Calculated properties

Q: What does r2SCAN meta-GGA give for tetragonal Pt$_{2}$Si (+2% [001] uniaxial strain)?
A: The electron-phonon resistivity at 300 K is 4.2 uOhm cm.
Measurements on Pt2Si (I4/mmm) find a resistivity of 35.2 μΩ cm (film, 295 K, four-point probe).

Task: estimate the GGA-PBEsol result for AlB2-type ScB$_{2}$.
Answer: electron-phonon resistivity at 300 K 7.6 uOhm cm
In the lab, ScB2 (P6/mmm) shows a resistivity of 55 μΩ cm.

Q: What does GGA-PBEsol give for CuAlSn (F$\bar{4}$3m, #216)?
A: The electron-phonon resistivity at 300 K is 7.5 uOhm cm.

Task: estimate the GGA-PBEsol result for HfZr$_{5}$C$_{3}$N$_{3}$ (P3m1, #156) (lattice fixed to that of HfNb$_{5}$C$_{3}$N$_{3}$).
Answer: electron-phonon resistivity at 300 K 19.3 uOhm cm

Q: What does r2SCAN meta-GGA give for Mo$_{4}$ZnSiC$_{2}$ (P$\bar{6}$m2, #187)?
A: The electron-phonon resistivity at 300 K is 58.3 uOhm cm.

Task: estimate the r2SCAN meta-GGA result for NbMo2Ru (Ama2) (remark: doubtful).
Answer: electron-phonon resistivity at 300 K 89.6 uOhm cm

Q: What does GGA-PBEsol give for Hf4AlSnC2 (P-6m2)?
A: The electron-phonon resistivity at 300 K is 16.4 uOhm cm.

Q: What does GGA-PBEsol give for ZrNiSi$_{4}$ (R$\bar{3}$m, #166)?
A: The electron-phonon resistivity at 300 K is 27.4 uOhm cm.

Q: What does GGA-PBEsol give for MoZr₂CN (C2)?
A: The electron-phonon resistivity at 300 K is 72.6 uOhm cm.

Task: estimate the r2SCAN meta-GGA result for ZrNi$_{2}$Si$_{2}$ (I4/mmm, #139).
Answer: electron-phonon resistivity at 300 K 12.5 uOhm cm

Q: What does GGA-PBEsol give for TaIrRhZn (I$\bar{4}$m2, #119)?
A: The electron-phonon resistivity at 300 K is 10.6 uOhm cm.

Q: What does r2SCAN meta-GGA give for Hf3NbAl2 (P-3m1)?
A: The electron-phonon resistivity at 300 K is 97.9 uOhm cm.

Task: estimate the GGA-PBEsol result for B19 WIr.
Answer: electron-phonon resistivity at 300 K 10.2 uOhm cm

Q: What does GGA-PBEsol give for Zr$_{2}$PdN (R$\bar{3}$m, #166)?
A: The electron-phonon resistivity at 300 K is 77.1 uOhm cm.

Q: What does r2SCAN meta-GGA give for ZrIrPtZn (I$\bar{4}$m2, #119)?
A: The electron-phonon resistivity at 300 K is 9.0 uOhm cm.

Task: estimate the GGA-PBEsol result for Ca$_{4}$CdAs (P4/mmm, #123).
Answer: electron-phonon resistivity at 300 K 26.3 uOhm cm